First-principles data

We ran Boltzmann equation in r2SCAN+U on Cu5V2O10 (P-1) and found that its relative contribution of phonon coherences to the lattice thermal conductivity at 300 K (BTE, r2SCAN+U) is 22.00 % and its mean fractional linewidth ⟨Γ/ω⟩ at T = 300 K from the r2SCAN+U phonon Boltzmann equation is 4.50 %. We ran G0W0 from HSE06 with spin-orbit coupling on baddeleyite-type NbON (P21/c) (start: HSE06) and found that its calculated VBM–CBM gap is 2.81 eV. In experiments on NbON (P21/c), the band gap is 2.1 eV (film). When chalcopyrite zinc silicon arsenide is calculated with r2SCAN+rVV10, the κL along the highest-κ direction at 300 K (r2SCAN, BTE) is 23.52 W m⁻¹ K⁻¹. We ran DFT-HSE06 on CsRe3O6F10 (P-1) and found that its calculated VBM–CBM gap is 4.98 eV. When Cu2MgSiSe2S2 (Pmn2_1) (temperature: 600, bands: hse06, carriers: electrons, doping: 19) is calculated with derived from AMSET without the carriers' screening of phonons (r2SCAN's bands fitted to HSE06's, with spin-orbit coupling), and from the phonons' Boltzmann equation (r2SCAN), the dimensionless figure of merit at 600 K, optimised over electron concentration, with the phonon thermal conductivity scaled from 300 K is 0.152. We ran Boltzmann equation in r2SCAN+U, with Ag's mass set to 63.5 on Ba4Ag2O7 (P21/c) (temperature: 300, mass of: Ag, mass: 63.5) and found that its κC/(κP + κC) at T = 300 K (phonon BTE, r2SCAN+U, mass substitution on one element) is 20.94 %, its 4ph share of the total scattering rate of heat-carrying phonons at 300 K (r2SCAN+U phonon BTE, mass substitution on one element) is 12.6 %, its phonon mean free path at 50% cumulative lattice thermal conductivity at 300 K (BTE, r2SCAN+U, one element's mass changed) is 22.1 nm, its r²SCAN+U phonon BTE thermal conductivity in the a direction at 300 K with a modified mass for one atomic species is 1.86 W m⁻¹ K⁻¹, its lattice thermal conductivity along the b axis at 300 K (BTE, r2SCAN+U) with the atomic mass of one element modified is 1.45 W m⁻¹ K⁻¹ and its c-axis lattice thermal conductivity at 300 K from the Boltzmann transport equation in r2SCAN+U with the atomic mass of one element modified is 1.53 W m⁻¹ K⁻¹. We ran r2SCAN0, of the electrons alone, at long wavelengths on K3Sc(BO3)2 (Pnnm) and found that its birefringence is 0.074 and its RI is 1.635. We ran DFT-HSE06 on Ca2ZrO4 (Pbam) (temperature: 300) and found that its phonon thermal conductivity in the direction of highest conductivity at 300 K from HSE06 Boltzmann transport calculations is 12.88 W m⁻¹ K⁻¹, its average lattice thermal conductivity without isotope scattering at 300 K from the Boltzmann transport equation using HSE06 is 8.49 W m⁻¹ K⁻¹, its relative contribution of four-phonon processes to the scattering of heat-carrying modes at 300 K, from the Boltzmann transport equation with HSE06 is 6.2 %, its cutoff MFP giving half of the total lattice thermal conductivity at 300 K by the BTE with the HSE06 hybrid functional is 22.5 nm, its lattice thermal conductivity κa at 300 K (Boltzmann transport, HSE06 hybrid functional) is 6.28 W m⁻¹ K⁻¹ and its lattice contribution to the thermal conductivity along b at 300 K (Boltzmann transport, HSE06 hybrid functional) is 6.04 W m⁻¹ K⁻¹. We ran DFT-r2SCAN on ScZnAl2 (P4/mmm) and found that its D_calc is 4.07 g/cm3, its energy relative to competing phases is 3 meV/atom, its cohesive energy Ec is 3.62 eV per atom and its DOS at EF is 0.29 per eV per atom. When Pu2Mo2C3 (C2/m) is calculated with DFT-r2SCAN, the D_calc is 11.44 g/cm3, the energy relative to competing phases is -37 meV/atom, the cohesive energy Ec is 6.08 eV per atom and the DOS at EF is 0.50 per eV per atom. We ran DFT-r2SCAN on ZnMnCr4S8 (F-43m) and found that its D_calc is 3.83 g/cm3, its energy relative to competing phases is 1 meV/atom and its cohesive energy Ec is 4.11 eV per atom. We ran r2SCAN with independent particles and HSE06's gap, at long wavelengths on Zn2GeO4 (R-3) and found that its long-wavelength birefringence in the independent-particle approximation is 0.023 and its long-wavelength refractive index (IPA) is 1.74. Experimentally, it has a refractive index of 1.802 (at 589 nm, greatest principal value).